Simulation summary

Within HSE06, Li2ZnSnTe4 [I-4] is found to have a theoretical band gap of 1.80 eV.
pyrite-type zinc diselenide was studied in HSE06, where its theoretical band gap equals 1.67 eV.
Ba3In3Ge2TaO14 [P3] was studied in HSE06, where its theoretical band gap equals 4.41 eV.
Within HSE06, GaTeI [Pnnm] is found to have a theoretical band gap of 2.35 eV.
Mg4Al11O20 [R-3m] was studied in HSE06, where its theoretical band gap equals 1.61 eV.
Ag2MgGeTe4 [I-42m] was studied in HSE06, where its theoretical band gap equals 0.81 eV.
tungsten disulfide (WS2) [P-62c] was studied in HSE06, where its theoretical band gap equals 1.79 eV. Measurements on WS2 (P63/mmc) find a band gap of 1.4 eV (indirect, bulk).
NaBiTe2 [C2/c] was studied in HSE06 with spin-orbit coupling, where its theoretical band gap equals 0.33 eV.
Within HSE06, Mg3Cd2Be5Te10 [P1] is found to have a theoretical band gap of 2.99 eV.
Within r2SCAN, LaAcCoAlO6 [P4/nmm] is found to have a theoretical band gap of 1.62 eV.
Within HSE06, Be4PoTe3 [I-42m] is found to have a theoretical band gap of 2.32 eV.
Within r2SCAN, Ca3Re5O20 [I-4] is found to have a theoretical band gap of 0.00 eV.
Within HSE06, CdZn2Sn3O9 [P3c1] is found to have a theoretical band gap of 2.81 eV.
ZnBe3Te4 [I-42m] was studied in HSE06, where its theoretical band gap equals 2.72 eV.
Within HSE06, Mg3Rh2Cu2CdSb4 [P-4m2] is found to have a theoretical band gap of 0.00 eV.
Mg16TcSb7N24 [Pm] (no spin) was studied in r²SCANh, where its theoretical band gap equals 1.09 eV.
Cd5OS4 [I-4m2] was studied in HSE06, where its theoretical band gap equals 1.72 eV.
ScMo3 [P4/nmm] was studied in PBEsol, where its theoretical band gap equals 0.00 eV.
YbNiIn2 [Cmcm] was studied in PBEsol, where its theoretical band gap equals 0.00 eV.
Within r²SCAN+rVV10, chalcopyrite copper gallium telluride is found to have a theoretical band gap of 0.78 eV. In the lab, it shows a band gap of 1.24 eV (at about 300 K).
Within r²SCANh, WTe3O12 [P-1] is found to have a theoretical band gap of 3.48 eV.
Be2Si2SbAs3 [C2] was studied in DD-r²SCANH with spin-orbit coupling, where its theoretical band gap equals 1.39 eV.
SrCu2TiS4 [P3121] was studied in HSE06, where its theoretical band gap equals 2.27 eV.
TlBi2Te4 [R-3m] was studied in r²SCAN+rVV10, where its theoretical band gap equals 0.00 eV.
Within HSE06, Sr3As2S6 [R3c] is found to have a theoretical band gap of 2.89 eV.
Within HSE06, tetragonal arsenic pentoxide is found to have a theoretical band gap of 3.79 eV.
B1 magnesium sulfide was studied in HSE06, where its theoretical band gap equals 3.83 eV.
Cs4Ni2Te5S [P1] was studied in HSE06, where its theoretical band gap equals 1.56 eV.
Within HSE06, Zr2SnO6 [P42/mnm] is found to have a theoretical band gap of 4.34 eV.
Ba3MgSi2O8 [P-3m1] was studied in DD-RSH-CAM with spin-orbit coupling, where its theoretical band gap equals 8.35 eV.
Mn5Ge4O18 [C2/m] was studied in HSE06, where its theoretical band gap equals 2.78 eV.
vanadium(II) phosphate (V3(PO4)2) [P21/c] was studied in HSE06, where its theoretical band gap equals 3.89 eV.